1. (100) Mn$_2$SiGe surface (P2$_1$), 9.2 Å film: GGA-PBE magnetic moment 0.84 μB per atom
2. HfTiN$_2$ (hafnium titanium nitride) (P$\bar{6}$m2), (11$\bar{2}$0) face, 7.6 Å film: PET-OMAD-S (machine-learned potential) specific surface energy 2.64 J m⁻²
3. WTa$_2$ intermetallic (Fmmm): GGA-PBEsol mean atomic volume 16.9 Å³ per atom
4. Ga$_{13}$C$_2$ (gallium carbide) (R$\bar{3}$m), neutral vacant C site, 30-atom cell: MS2 density of states N(E) averaged over approximately E$_F$ ± 0.4 eV 0.279 states/eV per atom
5. InGaP$_2$ (indium gallium phosphide) (P3m1): r²SCAN computed width of the largest electronic gap close to E$_F$ 0.971 eV, computed E$_{LUMO}$ − E$_{HOMO}$ 0.971 eV; vs expt.: InGaP2 (alloy, F-43m): band gap 1.9 eV (295 K)
6. (001) ReSTe surface (F$\bar{4}$3m), 15.0 Å film: LDA electron work function 4.96 eV
7. Ti$_2$SiGe (P$\bar{6}$m2): GGA-PBEsol a 3.475 Å, c-axis length 6.477 Å, crystallographic density D$_x$ 4.817 g/cm^3, average nearest-neighbor distance ⟨d$_{NN}$⟩ 2.567 Å, shortest interatomic distance 2.556 Å
8. GeSiCSn (R3m): GGA-PBEsol a 3.725 Å, c-axis length 18.36 Å
9. TiNbRu$_4$Al$_2$ intermetallic (R$\bar{3}$m), (10$\bar{1}$0) face, 3.7 Å film: GGA-PBE (remark: doubtful: it includes the strain energy of another functional's geometry) specific surface energy 2.65 J m⁻²
10. In$_3$GaAs$_4$ (indium gallium arsenide) (P$\bar{4}$3m), neutral In on the As site, 32-atom cell: GGA-PBE avg. 1NN radial relaxation around the defect (+ outward, − inward) 0.119 Å, greatest distance moved by any host atom 0.145 Å
11. ScInSiGeO$_7$ (P1): LDA mean atomic volume 11.9 Å³ per atom
12. tungsten diselenide, P dopant on a Se site in a sheet, 1 in 24: GGA-PBE (remark: doubtful: it includes the strain energy of another functional's geometry) substitution energy 1.22 eV
13. KHgSb (P-6m2): GGA-PBE density of states N(E) averaged over approximately E$_F$ ± 0.4 eV 0.081 states/eV per atom
14. Ge$_3$Sn$_5$ (Cm): PW91 density of states N(E) averaged over approximately E$_F$ ± 0.4 eV 0.152 states/eV per atom
15. Ga8Se5S3 (Cm), sheet, 1 layer: PBE+D3(BJ) cleavage energy 0.29 J m⁻²
16. carbon, substitutional P impurity in a sheet, 3.12% P: PBE+D3 E$_{vac}$ − E$_{VBM}$ 4.46 eV